PBEsol+DMFT predicts that Zr2PdSb3 (P-4m2, tetragonal) (+3% biaxial strain in the (001) plane) has a maximum long-time d-shell magnetic moment in the paramagnetic phase of 0.021 Bohr magnetons, a maximum equal-time d-shell moment of 0.750 Bohr magnetons and a quasi-particle mass in units of the bare band mass of 1.008.
r2SCAN meta-GGA gives KAlTe2 (I-42d, tetragonal) a frequency of the lowest Γ-point optical mode (negative values denote imaginary frequencies) of 36.55 cm^-1, an average high-frequency dielectric constant of 5.122, a long-wavelength refractive index n_∞ averaged over polarisation directions of 2.263 and a linear birefringence (e-ray index minus o-ray index) of -0.083.
WC gives VFeSb (P63/mmc, hexagonal) (remark: doubtful) a spin polarization near the Fermi level of 14.66 % and a maximum atom-resolved spin moment of 0.456 Bohr magnetons.
HSE06 hybrid DFT gives Hf2RuN3 (Immm, orthorhombic) a K_0 of 286 GPa.
r2SCAN meta-GGA predicts that SrMgAg2Si2 (P-3m1, trigonal) has a ΔE_f of -0.22 eV per atom.
r2SCAN+D3(BJ) gives In2Sb2S3Se3 (R3m) (+1% biaxial strain in the (0001) plane) a strain energy per atom of 1.756 meV atom⁻¹ and an average in-plane stress (σ_xx + σ_yy)/2 (tensile > 0) of 1.123 GPa.
r2SCAN meta-GGA gives D022 VPt3 (+1.5% uniaxial strain along [110]) a mean lateral strain ε_lat of -0.387 %.
r2SCAN+rVV10 predicts that TlSnGaF6 (P3, trigonal) has a ΔE_f of -2.55 eV per atom.
r2SCAN meta-GGA gives InGa2N2As (P3m1, trigonal) (at 10 GPa) a density of states within about 0.2 eV of the Fermi energy of 0.071 states/eV per atom.
r2SCAN meta-GGA gives Cu2ZnSnS4 (I-4) (-1.5% uniaxial strain along [001]) a volume per atom of 19.8 Å³/atom. In the lab, unstrained Cu2ZnSnS4 (I-4) shows a volume of 20.02 Å³/atom (293 K, diffraction).
DFT (PBEsol) predicts that Rb2LiIrBr6 (P-3m1, trigonal) (+2.4% biaxial strain in the (11-20) plane) has a strain energy per atom of 2.440 meV atom⁻¹ and an average in-plane stress (σ_xx + σ_yy)/2 (tensile > 0) of 0.522 GPa.
r2SCAN+rVV10 predicts that TiNi2Si2 (I4/mmm, tetragonal) has a density of states within about 0.2 eV of the Fermi energy of 0.729 states/eV per atom.
r2SCAN+rVV10 predicts that zinc pyroarsenate (Zn2As2O7) (C2/c, monoclinic) has a volume per atom of 12.1 Å³/atom.
r2SCAN+D3(BJ) gives CsRbN3I (P4212) a static ε_r of 5.9.
DFT (PBEsol) gives Li2AlIrO4 (P2/m, monoclinic) (+2% biaxial strain in the (100) plane, other dimensions held) a frequency of the lowest Γ-point optical mode (negative values denote imaginary frequencies) of 99.64 cm^-1, an average high-frequency dielectric constant of 4.593 and a long-wavelength refractive index n_∞ averaged over polarisation directions of 2.143.
r2SCAN meta-GGA gives anti-La2O3-type trimagnesium dinitride (remark: without LO-TO splitting) a highest Γ-point phonon frequency of 553 cm^-1.
r2SCAN meta-GGA gives FeNi4 (Immm) (-1.5% biaxial strain in the (100) plane) a longest Ni–neighbour distance in the first coordination sphere of 2.507 Å and an ε_⊥ (normal to the (100) plane) of 1.203 %.
DFT (PBEsol) gives KHClI (Pm, monoclinic) a static ε_r of 5.3.
HSE06 hybrid DFT predicts that ScGe2BiSe5 (P3m1, trigonal) has a density of states within about 0.2 eV of the Fermi energy of 0.166 states/eV per atom.
PET-MAD-S 1.6 (machine-learned potential) gives BaPdLiIn (R3m, rhombohedral) a K_0 of 36 GPa.
rev-vdW-DF2 predicts that NbSe2Br2 (C2/m, monoclinic) has a volume per atom of 26.1 Å³/atom. In experiments on it, the volume is 25.58 Å³/atom (293 K, diffraction).
HSE12s predicts that NbW (P4/nmm) has a calculated band gap of 0.00 eV.
PET-OMAD-S (machine-learned potential) gives SrZrO2Te (P4mm, tetragonal) a frequency of the lowest Γ-point optical mode (negative values denote imaginary frequencies) of 86.79 cm^-1.
TM predicts that Fe3Al (Fm-3m) has a net magnetic moment μ of 1.50 μ_B/atom. Experiment gives it a saturation moment per atom of 1.3 μB.